Simulation summary

Within HSE06, Hf₃Sc₃Ru₄Ni₂ (space group I4/mmm) is found to have a volume of 16.3 Å³/atom.

A neutral Ca vacancy (VCa) in CaHfO₃ (space group Imma) (30-site supercell) was studied in Hartree-Fock (remark: doubtful: the run may have ended in a false, metastable or unconverged electronic or spin state), where its computed widest gap in the density of states around EF equals 3.579 eV and its computed HOMO-LUMO energy gap ΔEHL equals 0.000 eV.

Within HSE06, N-site F (FN) (site 6 of 6) in Hf₄Zr₃CN₆ (space group Cm) (1 in every 18 substituted) (remark: doubtful: it includes the strain energy of another functional's geometry) is found to have a substitutional energy of 0.69 eV.

Within AM05, Sn-site Pb (PbSn) in La₉AlSn₂ (space group P4/mmm) (1 in every 4 substituted) (remark: doubtful: it includes the strain energy of another functional's geometry) is found to have a substitutional energy of 0.42 eV.

Within GGA-PBEsol, a neutral Ta vacancy (VTa) in TaNb₅As₂P₄ (space group P1) (relative to the pure elements, supercell of 48 atoms) is found to have a formation energy E_f of 4.69 eV.

The (010) surface of MgY2HfO6 (space group P21/c) (8.5 Å film) was studied in r²SCAN, where its ionization energy equals 6.01 eV.

CsZn₂BO₃Cl₂ (space group R32) was studied in PBEsol+D3, where its elastic stiffness constant C33 equals 27.69 GPa, its elastic stiffness constant C44 equals 5.00 GPa, its Poisson's ratio (Hill) equals 0.358, its polycrystalline longitudinal elastic wave velocity vl equals 3.981 km/s, its shear sound speed (polycrystalline) equals 1.870 km/s and its ΘD (elastic) equals 223.6 K.

Ba₇Sb₄O (space group C2/m) was studied in SevenNet-l3i5 (machine-learned potential), where its G_VRH equals 7.57 GPa, its Young's modulus (Voigt–Reuss–Hill average) equals 19.87 GPa, its Poisson's ratio (Hill) equals 0.312, its polycrystalline longitudinal elastic wave velocity vl equals 2.468 km/s, its shear sound speed (polycrystalline) equals 1.291 km/s and its ΘD (elastic) equals 121.2 K.

Within GGA-PBEsol, VMnCoSi(110) (space group F-43m) (d_slab = 7.9 Å) is found to have a mean density of states in a window of roughly ±0.2 eV centred on EF of 0.763 states/eV per atom, a near-EF spin polarization of -0.82 % and a maximum site-projected spin moment of 0.231 μ_B.

The (100) surface of Cu2ZnO3 (space group Pmmn) (7.8 Å film) was studied in HSE06, where its computed lowest direct band-gap energy E_dir equals 0.640 eV.

Within SevenNet-l3i5 (machine-learned potential), vanadium-site Nb (Nb_V) (next to 4 Ti and 4 V) in TiV₂Ir (space group F-43m) (1 in every 16 substituted) is found to have a substitutional energy of 0.22 eV.

RuPtNi₂(100) (space group I-4m2) (d_slab = 3.6 Å) was studied in HISS, where its work function Φ equals 4.79 eV.

Within SOGGA, Ge-site Re (ReGe) in GeS₂ (space group I-42d) (1 in every 10 substituted) (remark: doubtful: it includes the strain energy of another functional's geometry) is found to have a substitutional energy of 1.96 eV.

FeZn(110) (space group P4/mmm) (d_slab = 7.1 Å) was studied in GGA-PBEsol, where its mean density of states in a window of roughly ±0.2 eV centred on EF equals 0.481 states/eV per atom, its near-EF spin polarization equals -37.95 % and its maximum site-projected spin moment equals 2.484 μ_B.

Within r2SCAN+SOC, SrZn₂InGa(100) (space group I4mm) (d_slab = 8.8 Å) is found to have a mean density of states in a window of roughly ±0.2 eV centred on EF of 0.434 states/eV per atom.

ScRhAu₂ (space group I4/mmm) was studied in r²SCAN, where its mean density of states in a window of roughly ±0.4 eV centred on EF equals 0.457 states/eV per atom.

Within GGA-PBEsol, Rh₅NiAl₄(110) (space group P4/mmm) (d_slab = 4.2 Å) (remark: doubtful) is found to have a mean density of states in a window of roughly ±0.2 eV centred on EF of 0.773 states/eV per atom and a near-EF spin polarization of -12.01 %.

Within r²SCAN, Ti2AgAu3 (space group Imma) is found to have a ρ of 12.87 g/cm³, a mean nearest-neighbor separation of 2.756 angstrom, a cell parameter a of 4.720 angstrom, a cell parameter along the b axis of 4.722 angstrom, a unit cell dimension c of 18.41 angstrom and an Ag–neighbour distance averaged over the 12 closest atoms of 2.975 angstrom.

Y₃PdAl₃Si₂(10-10) (space group P-62m) (d_slab = 17.8 Å) was studied in GGA-PBEsol, where its specific surface energy equals 1.38 J/m².

Within MACE-MPA-0 (machine-learned potential), Ni₆AuZn₅(001) (space group P2/m) (d_slab = 18.7 Å) (remark: doubtful: the cell's symmetry or starting geometry may have kept it from a lower structure) is found to have a specific surface energy of 1.45 J/m².

Within r2SCAN+D3(BJ), a neutral Zr vacancy in Hf2Zr2SnSe10 (space group P-3m1) (45-atom cell) is found to have a mean radial displacement of the defect's first coordination shell (positive outward) of -0.140 angstrom and a largest atomic shift in the host crystal of 0.155 angstrom.

A neutral native N interstitial (Nᵢ) in NaBa₄B₃N₆ (space group Im-3m) (28-site supercell) was studied in GGA-PBEsol, where its net spin magnetic moment per cell equals 1 μ_B and its maximum site-projected spin moment equals 0.257 μ_B.

Hf4BiAsP2 (space group P-6m2) was studied in GGA-PBEsol, where its formation enthalpy equals -1.07 eV/atom.

LaPd₄Ga (space group Cmmm) was studied in MACE-MPA-0 (machine-learned potential), where its G_VRH equals 38.37 GPa, its Young's modulus (Voigt–Reuss–Hill average) equals 103.5 GPa and its Poisson's ratio (Hill) equals 0.349.

Within r²SCAN, rocksalt UAs(001) (d_slab = 11.4 Å) is found to have a net spin moment of 1.30 μB per atom.

Within MACE-MPA-0 (machine-learned potential), a neutral Zr-on-Rh antisite defect (ZrRh) in Zr₂MoRh (space group P4/mmm) (relative to the pure elements, supercell of 32 atoms) is found to have a formation energy E_f of 2.58 eV.

A neutral Mo vacancy (VMo) (site 4 of 4) in Mo₂S₃Se (space group R3m) (relative to the pure elements, supercell of 36 atoms) was studied in r2SCAN-L (remark: doubtful: it includes the strain energy of another functional's geometry), where its formation energy E_f equals 5.45 eV.

Within r2SCAN+SOC, Sb-site Pb (PbSb) in AgCuSb (space group P4/nmm) (1 in every 8 substituted) (remark: doubtful: it includes the strain energy of another functional's geometry) is found to have a substitutional energy of 0.28 eV.

The (100) surface of Rb2NiH4 (space group I4/mmm) (14.6 Å film) was studied in GAM, where its ionization energy equals 3.22 eV.

Within r²SCAN, the (10-10) surface of MgYNi2Ga2 (space group P-3m1) (7.2 Å film) is found to have a mean density of states in a window of roughly ±0.2 eV centred on EF of 0.515 states/eV per atom.

Within r²SCAN, orthorhombic InVO₄ is found to have a volume of 13.6 Å³/atom. In experiments on InVO4 (Cmcm), the volume is 13.53 Å³/atom (diffraction).

Zn₂Sn₂GeO₈(100) (space group C2/m) (d_slab = 5.2 Å) was studied in GGA-PBEsol, where its mean nearest-neighbor separation equals 1.930 angstrom, its geometric slab thickness excluding atomic radii equals 3.308 angstrom and its minimum nearest-neighbour distance equals 1.874 angstrom.